First-principles data

Ba4Al2Hf2O11 [P63/mmc], compare: mixture | PBEsol against the same mixture | energy above the competing phase assemblage at the GGA-PBEsol level 23 meV/atom
LiIrSe2 [P3m1] | r²SCAN | theoretical density 7.42 g/cm³ | E_hull (compound itself excluded from the hull) 92 meV/atom | cohesive energy (E_coh) 4.11 eV per atom
NbN metal gate on 1.4 nm of HfO₂ over a 0.87 nm SiO₂ interfacial layer (3 N introduced into the oxygen plane, 4 Hf into the contact plane, 1 B into the second plane) | Our DFT code (r2SCAN) | threshold voltage -0.688 V | 2D carrier density in the channel 21.5 10¹²/cm² | effective work function 3.52 eV
Cu₂GaPt₃ [C2/m, #12] | r²SCAN | total magnetic moment per atom 0.00 μB per atom
F–Si–O–Si(NH)–F dimer structure under −1% strain | PBE | strain and steric energy 0.70 eV per dimer | IP 6.02 eV
scheelite-type CaMoO₄ | evGW0 | calculated band gap Eg 5.99 eV; vs observed: band gap = 3.79 eV (tetragonal scheelite, powder, UV-vis diffuse reflectance)
AgCdO₇Sb₂ [P4̄m2, #115] | r²SCAN | highest magnetic moment on any atom 0.43 μB | μ_0M_s 0.00 T | energy by which FM order is favored over the best competing order -1 meV per magnetic atom
B₂F₂H₁₀Sr₃ [Cc, #9] | r²SCAN | cell volume per atom 11.0 A^3/atom
Si₂ThV₂Y(001) slab [P4mm, #99] | r²SCAN | surface energy σ 0.82 J/m^2
Ca3Pd15Sb2 [P4/mmm] | r²SCAN | total magnetic moment per atom 0.00 μB per atom
Rh₃Te₂(110) slab [Cmcm, #63] | RPBE | RPBE ΔE_ads(*O) 1.48 eV | OH adsorption energy (RPBE) 0.57 eV | O adsorption energy minus OH adsorption energy (RPBE) 0.91 eV
Sb₂SiTi₅ [I4/mcm, #140] | r²SCAN | cell volume per atom 17.3 A^3/atom
BaLaI5 [P21/m] | r2SCAN+rVV10 | cell volume per atom 44.1 A^3/atom
CsCu₂NbTe₄ [Pma2, #28] | HSE06 | calculated smallest direct band-gap energy Eg,dir 1.85 eV
ScIr3B4 [P63/m] | r²SCAN | total magnetic moment per atom 0.00 μB per atom
WS2, doped with 10^19.5 cm⁻³ Nb, grown at 700 °C with anion share 0.8 | VASP (PBEsol) (remark: in holes, at the solubility limit) | log10 doping limit (cm⁻³) 20.68
ordered Mg₀.₅Cd₀.₅Ag [Fm3̄m, #225] | PBE | formation energy from the elements -0.18 eV per atom
sample of GaAs with 10^20.7 Zn and 10^18.7 Te dopant atoms per cubic centimeter that was grown at 1000 °C (anion share 0.7, hydrogen pressure 10^−1.5 bar) before annealing at 425 °C | HSE (33% exact exchange) defect energies in mass action | log₁₀ of the hole density in cm⁻³ 20.52 | log₁₀(compensating charge density/cm⁻³) 19.86 | log10 dopant solubility [cm^-3] 20.36 | supersaturation of the dopant 0.140 eV
GeNiRh [P6̄2m, #189] | r²SCAN | cell volume per atom 12.9 A^3/atom
Bi₂Ra₂Zn [Ibam, #72] | r2SCAN+rVV10 | energy cost of the most favourable interchange of two atoms of different species 3.18 eV
CsCaNi4As4 [P4/mmm], (001) surface, no spin | PBE | surface energy σ 0.24 J/m^2
Ba₂Ga₂IrPt [P6̄m2, #187] | r2SCAN+rVV10 | theoretical density 8.57 g/cm³ | E_hull (compound itself excluded from the hull) 79 meV/atom | cohesive energy (E_coh) 4.68 eV per atom | Fermi-level density of states 0.80 per eV per atom
HO–Si(μ-CH₂)Si–Cl surface dimer (strain ε = −1%) | VASP (PBE, initial state) | ΔEB(Si 2p) of the right atom 0.88 eV
Ge₂Li₆O₉Sn [C2/m, #12] | r²SCAN | shallow-donor binding energy in the hydrogenic effective-mass approximation 46.50 meV | effective Bohr radius of a hydrogenic donor 10.5 Å | ε_static (point-charge screening) 14.6
BaHo₃Ir₃(001) slab [P4/nmm, #129] | r²SCAN | surface energy σ 0.31 J/m^2
PtBiSb [P213], (100) surface | RPBE | RPBE ΔE_ads(*H) 0.13 eV | CO adsorption energy (RPBE) -0.54 eV | H adsorption energy minus CO adsorption energy (RPBE) 0.67 eV
Cs₅GdO₄ [Pbca, #61] | r²SCAN (remark: the magnetic order is undecided) | highest magnetic moment on any atom 6.81 μB | μ_0M_s 0.28 T
AgAlS₂ [P3m1, #156] | r2SCAN+rVV10 | theoretical density 4.56 g/cm³ | E_hull (compound itself excluded from the hull) 53 meV/atom | cohesive energy (E_coh) 4.11 eV per atom; vs observed: AgAlS2 (chalcopyrite, I-42d): density = 3.94 g/cm³
BiLaPd(101̄1) slab [P6₃/mmc, #194] | r2SCAN+rVV10 | surface energy σ 1.03 J/m^2
Li–O in Al20Ga16N36 | HSE06 momentum matrix elements and transition energies | radiative capture coefficient Cn 0.287 10⁻¹³ cm³/s
LiMgN [Fddd, #70] | r2SCAN+rVV10 | total magnetic moment per atom 0.00 μB per atom
Si: silicon with 1 Al, 1 Si and 1 H added, in charge state +2, structure 77c68f | Our DFT code (PBEsol) | total energy change from the initial state 0.44 eV